Simulation summary

Zr3Co2Cu3 (space group P-62m) by DFT-HSE06 -> theoretical band-gap energy 0.00 eV
ordered Si0.5Ge0.5 (space group Cm) by HSE06@PBE -> theoretical band-gap energy 1.02 eV; vs experimental value: Si0.5Ge0.5 (alloy, amorphous): optical gap = 1.43 eV (film, hydrogenated a-Si,Ge:H, about 50 at.% Ge, magnetron sputtered, Tauc plot)
Sr2SbBr, (001) thin film, film thickness ~10 Å, {100}-oriented with respect to the parent cubic axes, As in place of the outermost Sb by GW (G0W0@r2SCAN) -> theoretical band-gap energy 2.44 eV
CdSnAsSb (space group R3m), (11-20) surface, 8.9 Å film by optB86b-vdW -> theoretical band-gap energy 0.34 eV
RhIrW2, (110) thin film, ca. 8 Å thick by DFT-HSE06 -> theoretical band-gap energy 0.00 eV
Sn2Al2GaRhSc3, (010) thin film, t_film ≈ 12 Å, surface ∥ parent {10-10}_hex, Zr replacing the outermost Sc by DFT-r2SCAN -> theoretical band-gap energy 0.00 eV
Ag3Au2 (space group C2/m), (001) face, 13.6 Å thick film by DFT-HSE06 -> theoretical band-gap energy 0.00 eV
NiTa2S4 (space group P-3m1), 2D form, number of layers: 2 by HSE06+D3(BJ) -> theoretical band-gap energy 0.00 eV
La3Bi2Se (space group P-3m1), (10-10) surface, 3.9 Å film by DFT-r2SCAN -> theoretical band-gap energy 0.00 eV
RuIn3 (space group Pnma) by DFT-HSE06 -> theoretical band-gap energy 0.00 eV
Al2GaN3 (space group C2/m), (100) face, 12.3 Å thick film by DFT-HSE06 -> theoretical band-gap energy 3.19 eV; vs experimental value: Al2GaN3 (alloy, P63mc): band gap = 4.87 eV (film, optical transmittance and reflectance)
Cu8Ge (space group I4/mmm), (100) face, 3.8 Å thick film by DFT-HSE06 -> theoretical band-gap energy 0.00 eV